DFT results

According to PET-OMat-S (machine-learned potential), B$_{6}$P (R$\bar{3}$m) (at 6 GPa) has a lowest zone-center optical phonon frequency (negative if imaginary) of 333.8 cm-1.
According to PBEsol+D3(BJ), BeHg$_{3}$Mg$_{3}$Te$_{7}$ (R3m) has a directionally averaged hole effective mass (harmonic mean) of 0.190 mₑ.
At the GW (G0W0 from PBE) level, Al$_{2}$AsGaP$_{2}$ (P3m1) (-3% (10$\bar{1}$0) biaxial strain) shows a calculated smallest valence-to-conduction band gap at the same k-point of 2.072 eV.
At the DFT (LDA) level, Hf$_{2}$N$_{6}$Nb$_{3}$Ti (P3m1) (+3% [11$\bar{2}$0] uniaxial strain, lateral dimensions fixed) shows a density of states within about 0.4 eV of the Fermi energy of 0.415 states/eV per atom, an E(ε) − E(0) of 14.14 meV per atom and a uniaxial normal stress (compression negative) of 14.30 GPa.
At the DFT-r2SCAN level, MoSe$_{6}$Sn$_{2}$ (C2/m) (remark: not the ground state) shows a density of states within about 0.2 eV of the Fermi energy of 0.352 states/eV per atom, a spin polarisation near the Fermi level of 40.10 % and a max. atomic spin moment m$_{s}$ of 1.510 μB.
At the DFT-PBEsol level, Ge$_{6}$Mn$_{3}$V$_{3}$Y (P6mm) shows a magnetization M of 0.44 Bohr magnetons per atom.
At the HSE06@PBE level, Ge$_{3}$Se$_{2}$SnTe$_{2}$ (Pm) (-1% (001) biaxial strain) shows a calculated smallest valence-to-conduction band gap at the same k-point of 0.770 eV.
At the HSE06@PBE level, SrBiO2I (Cmcm) (-1% uniaxial strain along [100]) shows a calculated band gap E$_{g}$ of 3.81 eV.
At the DFT-PBEsol level, C$_{3}$Ge$_{2}$Sn (Cc) (P1 ordered phase) shows a compression modulus of 166 GPa.
At the GW (G0W0 from PBE) level, orthorhombic BaO$_{3}$Ti (+2.4% biaxial strain parallel to (001), zero out-of-plane strain) shows a calculated band gap E$_{g}$ of 3.88 eV. In the lab, unstrained BaO3Ti (perovskite, P4mm) shows a band gap of 3.3 eV (approximate).
At the PET-OMat-S (machine-learned potential) level, AgMg$_{6}$Sb (Amm2) shows an average volume per atom of 22.3 Å^3/atom.
At the DFT-PBEsol level, orthorhombic CaCl$_{2}$ (Pnnm) (+1% (100) biaxial strain) shows an ε$_{s}$ of 7.2. When unstrained CaCl2 (deformed rutile, Pnnm) is measured, the static permittivity is 10.5.
At the GW (G0W0 from PBEsol) level, cubic O$_{3}$SrTi (Pm$\bar{3}$m) shows a calculated band gap E$_{g}$ of 3.45 eV. Experiment gives it a band gap of 3.25 eV (perovskite, ellipsometry).
At the HSE06@PBE level, In2GaAlN4 (I-4, tetragonal) shows a calculated band gap E$_{g}$ of 2.04 eV.
At the PBE+D3(BJ) level, CdHgSeTe (P3m1) (uniaxially strained by -0.5% along [0001]) shows a lowest zone-center optical phonon frequency (negative if imaginary) of 17.38 cm-1.
According to PBEsol+D3(BJ), a sheet of BSb (remark: without LO-TO splitting) has a top zone-centre optical mode of 728 cm-1.